Computed values

Within r2SCAN meta-GGA, Tm2(CN2)3 (C2/m) is found to have a ρ_calc of 5.70 g/cm³.
lucabindiite (KAs4O6Cl) was studied in DD-r2SCANH with spin-orbit coupling, where its minimum direct energy gap less the fundamental gap with the dielectric-dependent hybrid DD-r²SCANH equals 0.13 eV.
La2Ir2Ga (Cmce) was studied in r2SCAN meta-GGA, where its theoretical band gap Eg equals 0.00 eV.
Pt3Ga2Al4 (P4/mbm) was studied in r2SCAN meta-GGA, where its ρ_calc equals 9.09 g/cm³, its energy above the convex hull of competing phases equals 48 meV per atom, its atomisation energy per atom equals 4.95 eV/atom and its electronic DOS g(EF) equals 0.37 per eV per atom.
When AgRhO2 (R-3m) is measured, the band gap is 1.7 eV (powder, diffuse reflectance). Within r2SCAN meta-GGA, 3R-AgRhO2 is found to have a theoretical band gap Eg of 0.86 eV.
Within HSE06 hybrid DFT, PdSeO4 (C2/c) is found to have a theoretical smallest valence-to-conduction band separation at the same k-point of 3.46 eV.
Within HSE (33% exact exchange) with charged-cell correction, GeO2 doped to 10^15.1 cm⁻³ with aluminum, grown at 1000 °C in 10^0 bar of hydrogen with the anion chemical potential a fraction 1 of the way from the anion-poor to the anion-rich limit, and subsequently annealed at 1000 °C (remark: hydrogen from H2 or its compound with the anion, whichever gives it the lower chemical potential) is found to have an acceptor ionization energy of 0.692 eV.
As measured, RbH (Fm-3m) has a density of 2.595 g/cm³ (X-ray density) and a cohesive energy of 1.82 eV per atom. B2 RbH was studied in r2SCAN meta-GGA, where its ρ_calc equals 3.16 g/cm³, its energy above the convex hull of competing phases equals 36 meV per atom and its atomisation energy per atom equals 1.76 eV/atom.
Bi-doped Si (N_Bi = 1×10¹⁵ cm⁻³) was studied in VASP (r2SCAN) (remark: the next with an even envelope), where its energy separation to the next level equals 27.0 meV.
LiInS2 (Pna21) was studied in r2SCAN meta-GGA, where its magnetic moment equals 0.00 μ_B/atom.
Within drift-diffusion with the PBEsol/HSE06 barrier, the NbN metal gate on 1.4 nm of HfO2 over 0.7 nm of SiO2 with 1 scandium, 3 nitrogen, 4 tungsten and 4 carbon atoms in the capping, oxygen, contact and second planes respectively is found to have a threshold gate voltage of 0.336 V and a number of channel carriers per unit area of 5.86 10¹²/cm².
TlSbO2 (C2/c) was studied in r2SCAN+rVV10, where its ρ_calc equals 7.47 g/cm³ and its atomisation energy per atom equals 3.93 eV/atom.
In the lab, ZnSO4 (Pnma) shows a density of 3.8 g/cm³ and a cohesive energy of 2389 kJ/mol, or 4.1267 eV per atom (enthalpy of atomisation at 298.15 K). α-ZnSO4 was studied in r2SCAN+rVV10, where its ρ_calc equals 3.98 g/cm³, its energy above the convex hull of competing phases equals 5 meV per atom and its atomisation energy per atom equals 4.31 eV/atom.
Within r2SCAN meta-GGA, the (211) surface plane of CaLuPd2 (Fm-3m) is found to have an E_vac − EF of 3.00 eV.
Within r2SCAN meta-GGA, Nb2In2C (R-3m) is found to have a magnetic moment of 0.00 μ_B/atom.
Within our DFT code (PBEsol), SiO2: α-quartz with 1 N and 1 O added, structure 7f287e is found to have a relative energy (starting structure = 0) of -0.73 eV.
Within r2SCAN meta-GGA, Pt4TlAs4P2 (C2/c) is found to have a theoretical band gap Eg of 0.00 eV.
H_i in BaCu2S2 (Pnma) was studied in the study of a defect (r2SCAN, against HSE06's band edges), where its energy of formation of the defect with the Fermi energy at the gap centre, in the growth limit that favours it equals 2.09 eV.
Within VASP (PBEsol with hybrid band edges), ZnTe:P (5% MgTe, [P] = 10^17.1 cm⁻³, growth temperature 700 °C, anion share 0.45) is found to have a log₁₀(p/cm⁻³) of 17.02, a log10 of the compensating charge density in e/cm³ of 13.07 and a supersaturation of the dopant of -0.452 eV.
As measured, WO3 (phase not stated) has a band gap of 2.7 eV (indirect, approximate). WO3 (P21/c) was studied in HSE06 hybrid DFT, where its theoretical band gap Eg equals 3.25 eV.
LiBa2I5 (I4/mcm) was studied in r2SCAN+rVV10, where its ρ_calc equals 4.14 g/cm³, its energy above the convex hull of competing phases equals 76 meV per atom and its atomisation energy per atom equals 3.50 eV/atom.
Within r2SCAN meta-GGA, ordered Na2Ba0.5Sr0.5O2 (P-3m1) is found to have a theoretical smallest valence-to-conduction band separation at the same k-point of 3.44 eV.
Within r2SCAN meta-GGA, Ba2PtAu (Fm-3m) is found to have a magnetic moment of 0.00 μ_B/atom.
CrB-type ScGa was studied in DFT (PBE), where its magnetic moment equals 0.00 μ_B/atom.
Within r2SCAN+rVV10, rock salt ZrO (Fm-3m) is found to have a ρ_calc of 7.50 g/cm³, an energy above the convex hull of competing phases of 453 meV per atom, an atomisation energy per atom of 6.93 eV/atom and an electronic DOS g(EF) of 0.44 per eV per atom.
Si2O(BO3)2 (P-3) was studied in r2SCAN meta-GGA, where its heat of formation equals -2.77 eV/atom.
PuNiAl (P-62m) was studied in r2SCAN meta-GGA, where its magnetic moment equals 0.00 μ_B/atom.
Experiment gives SnS2 (P-3m1) an ionisation energy of 6.44 eV (single crystal, 300 K, slight surface contamination, possible band bending, XPS) and an electron affinity of 4.24 eV. Within band alignment in G0W0 (on r2SCAN's bands), the (0001) surface plane of 2H-SnS2 (P-3m1) is found to have a G0W0 ionization potential of 7.76 eV and a depth of the G0W0 conduction band minimum below the vacuum level at the most stable surface of 5.17 eV.
Within r2SCAN+rVV10, the (111) surface plane of La2SnSb3 (P-4m2) is found to have an E_vac − EF of 3.91 eV.
Within PET-MAD corrected by r2SCAN+U, by classical dynamics, Ba5Ni3Ti2O15 (P-3m1) (element: O, temperature: 1200, vacancies: 2) (remark: an upper limit) is found to have a log10 of the O tracer diffusion coefficient (or its upper bound) at 1200 K with 2% O vacancies, from MD with a DFT-corrected potential of -7.14 cm²/s and a log σ_ion (or upper bound) for O at T = 1200 K and 2% O-site vacancy concentration of -1.91 log₁₀ of S/cm.
B33 ZrAl was studied in r2SCAN meta-GGA, where its magnetic moment equals 0.00 μ_B/atom.
BiInP2S6 (P21) was studied in HSE06+D3, where its V/N equals 23.3 A^3/atom.